| crystal | space group | case | functional | remark | result | measured |
|---|---|---|---|---|---|---|
| Al5Ga3S2Se3Te3 | Pm, No. 6 | - | DFT-LDA | - | calculated band gap 0.9 eV | - |
| ilmenite-type zinc metagermanate | R-3, No. 148 | Ga at the Zn position, 1 of 8 replaced | DFT (PBE) | - | ΔE_sub 0.7 eV | - |
| Li2Pd4SnZn | R-3m, No. 166 | In at the Zn position, 1 of 4 replaced | r2SCAN meta-GGA | - | N(E) within ~0.4 eV of EF 0.371 states/eV per atom | - |
| B3 aluminum phosphide | - | - | PBE+D3(BJ) | - | calculated direct gap Eg,dir 3.208 eV | smallest direct gap = 3.62 eV (zincblende, 300 K, excitonic gap, photoluminescence) |
| lithium arsenide | Fm-3m, No. 225 | neutral Li-site vacancy (next to 8 Li), 64-atom supercell, Li-rich conditions | DFT-LDA | doubtful: it includes the strain energy of another functional's geometry | formation energy 0.9 eV | - |
| CdHgSe3Zn | Imm2, No. 44 | neutral Hg-site vacancy, 30-atom cell, μi = μi(pure element) | DFT (PBE) | doubtful: it includes the strain energy of another functional's geometry | formation energy 1.6 eV | - |
| GaInP2 (11-20) | P3m1, No. 156 | 4.0 Å thick film | PBE+D3 | doubtful: it includes the strain energy of another functional's geometry | specific surface energy 0.6 J/m2 | - |
| CoPd | R-3m | - | DFT (PBEsol) | - | cell length a 2.637 Å; lattice constant c 12.68 Å | - |
| CoMo2S4 (100) | C2/m, No. 12 | 11.3 Å thick film | RPBE | doubtful: it includes the strain energy of another functional's geometry | specific surface energy 2.2 J/m2 | - |
| Al4Cu (001) | Immm, No. 71 | 7.0 Å thick film | DFT-LDA | - | N(E) within ~0.2 eV of EF 0.425 states/eV per atom | - |
| AlN3ScY | C2/m, No. 12 | - | DFT-LDA | doubtful: the gap is so narrow that the bands may be inverted | electron effective mass m* 0.27 mₑ | - |
| MgO5Zn4 | R3m, No. 160 | - | SevenNet-l3i5 (machine-learned potential) | - | elastic stiffness coefficient c44 34.80 GPa; Poisson's ratio (Hill) 0.358 | - |
| GeSi5W3 | Fmm2, No. 42 | Mo at the W position (next to 1 Ge and 9 Si), 1 of 9 replaced | DFT (PBEsol) | - | ΔE_sub -0.5 eV | - |
| Sc3InN4 | C2/m | (010) surface, 8.0 Å film | MACE-MPA-0 (machine-learned potential) | - | specific surface energy 2.2 J/m2 | - |
| bronze-phase titanium dioxide | - | - | rigid-ion Morse (force field) | doubtful: it relaxed to a cell whose proportions differ from the given one's by over 8% | volume per atom 12 Å^3/atom | TiO2 (P42/mnm): volume = 10.41 Å³/atom (diffraction) |
| CdI2-type hafnium diselenide | - | isolated sheet, 1L | DFT (PBE) | - | ionization potential (IP) 5.7 eV | - |
| InGa3Se4 | Cm | sheet, 1 layer | DFT-LDA | - | electron effective mass m* 0.15 mₑ | - |
| SSeTi | P-3m1, No. 164 | isolated sheet, number of layers: 3 | PET-MAD-S 1.6 (machine-learned potential) | doubtful: it includes the strain energy of another functional's geometry | cleaving energy 0.0 J/m2 | - |
| N2NbZr | P-3m1, No. 164 | Se at the N position (next to 6 Nb), 1 of 16 replaced | PET-OMat-S (machine-learned potential) | - | ΔE_sub 4.1 eV | - |
| MoNTa (100) | P4/nmm, No. 129 | 7.7 Å thick film | DFT (PBEsol) | - | N(E) within ~0.2 eV of EF 0.670 states/eV per atom | - |
| C6Ta5Zr | P-3m1, No. 164 | Sc at the Ta position (site 3 of 3), 20% Sc doping | vdW-DF-cx | - | N(E) within ~0.4 eV of EF 0.268 states/eV per atom | - |
| AlSc2Zn | Fm-3m, No. 225 | neutral Zn antisite on the Al site, periodic cell with 32 atoms | DFT (PBEsol) | - | mean radial displacement of the defect's first coordination shell (positive outward) -0.034 Å; maximum change in position of a host atom 0.034 Å | - |
| SrRuO3 | I4/mcm | - | RPBE | - | magnetization M 0.3 μB per atom | SrRuO3 (orthorhombic perovskite, Pnma): saturation moment per atom = 0.32 μB (single crystal, magnetization) |
| Y2Al5InN8 | R-3m | - | PW91 | - | electron effective mass m* 0.42 mₑ | - |